compound & space group & system & measured & theory & result \\
\hline
bismuth chromium oxide (BiCrO₃) & R32 & -2% uniaxial deformation along [0001] & - & GGA-PBEsol & softest optical mode frequency at q = 0 (negative if unstable) 80.62 cm^-1 \\
Co3PdGe4 & Pm & - & - & r²SCAN & density of states within about 0.2 eV of the Fermi energy 0.375 states/eV per atom \\
ordered Hg₀.₂₅Mg₀.₇₅S & Pm & P = 4.5 GPa & - & GGA-PBEsol & hole effective mass (harmonic mean over directions) 0.567 mₑ \\
tetragonal LaOCl & - & - & volume = 19.47 Å³/atom (293 K, diffraction) & PET-OMat-S+D3(BJ) (machine-learned potential) & V/N 19.2 Å³/atom \\
Ga₆As₃PSb₂ & P1 & (001) plane strained biaxially by +1.5% & - & GGA-PBEsol & first-shell As bond distance (max.) 2.511 Å; out-of-plane strain normal to (001) -0.691 % \\
Ge2SeCTe5 & P3m1 & - & - & rVV10 & V/N 27.0 Å³/atom \\
Mn2SnTiO6 & R3 & - & - & PBE+U & electron effective mass 0.49 mₑ \\
ordered MgS₀.₅Se₀.₅ & P4̄m2 & - & - & LDA & theoretical smallest direct gap 2.526 eV \\
Li₂La intermetallic & Fd3̄m & - & - & SevenNet-l3i5 (machine-learned potential) & V/N 26.2 Å³/atom \\
As₂Se₃ & - & freestanding sheet, +1.6% uniaxial strain along the shortest lattice vector, other dimensions fixed & - & GGA-PBEsol & average nearest-neighbor distance 2.396 Å; vertical distance between the top and bottom atoms 2.916 Å; min. As–1NN distance 2.380 Å; first-shell As bond distance (max.) 2.457 Å \\
LiAg₂Bi intermetallic & Fm3̄m & - & - & PBE+D3(BJ) & enthalpy of formation -0.14 eV atom⁻¹ \\
CSi₃ & R3m & - & - & GGA-PBE & density of states within about 0.2 eV of the Fermi energy 0.229 states/eV per atom; average Fermi velocity 8.125 10⁵ m/s \\
Ba₂SbTaO₆ & P4/mmm & - & - & PET-OMat-S (machine-learned potential) & bulk modulus B0 119 GPa \\
ordered Sn₀.₂₅Ge₀.₂₅Si₀.₅O₂ & C2/m & - & - & LDA & theoretical smallest direct gap 2.515 eV \\
strontium titanium tin oxide (Sr₂TiSnO₆) & Fm3̄m & - & - & GGA-PBEsol & V/N 12.6 Å³/atom \\
rutile TiO2 & P42/mnm & - & - & optB86b-vdW & softest optical mode frequency at q = 0 (negative if unstable) 71.82 cm^-1 \\